DFT (r2SCAN) predicts that the (010) surface of BaCO3 [Cmcm] has a surface energy of 0.3 J/m2.
DFT (r2SCAN) gives YFe2AlC [Cmcm] a net moment of 0.0 μB/atom.
r²SCAN+U predicts that MgInMoO4 [Imma] has a shear modulus of 52 GPa and a Young's modulus of 140 GPa.
DFT (r2SCAN) predicts that ThFe2B2 [Fddd] has an energy of formation of -0.3 eV/atom.
DFT (r2SCAN) predicts that AlB2-type ZrB2 [P6/mmm] has an energy of formation of -1.1 eV/atom. Measurements on ZrB2 (P6/mmm) find a formation enthalpy of -324 kJ/mol (298 K).
DFT (r2SCAN) gives K4CdAsP [P21/m] a bulk modulus of 17 GPa.
DFT (r2SCAN) gives the (010) surface of Nd6Fe2Ga [Immm] a work function of 2.7 eV.
r²SCAN+rVV10 predicts that Bi2Cd2Mn3In2Ga2Te8 [Pmm2] has a shear modulus of 13 GPa and a Young's modulus of 34 GPa.
hybrid DFT (HSE06) gives chalcopyrite cadmium germanium diarsenide [I-42d] a calculated band gap of 0.5 eV. Experiment gives it a band gap of 0.53 eV.
r²SCAN+rVV10 predicts that Hf2S5 [Cmcm] has an energy of formation of -1.5 eV/atom.
hybrid DFT (HSE06) gives (NO2)Zr6(SO4)5F15 [P1] a calculated band gap of 3.4 eV.
DFT (r2SCAN) gives beta-trigermanium tetranitride(11-20) a surface energy of 1.6 J/m2.
DFT (r2SCAN) predicts that Cd2BeO3 [C2/c] has a net moment of 0.0 μB/atom.
DFT (r2SCAN) predicts that a (103)-oriented surface of dititanium trioxide (Ti2O3) [Fddd] has a surface energy of 1.0 J/m2.
DFT (r2SCAN) predicts that BaCa2O3 [P2_1/m] has an energy of formation of -3.0 eV/atom.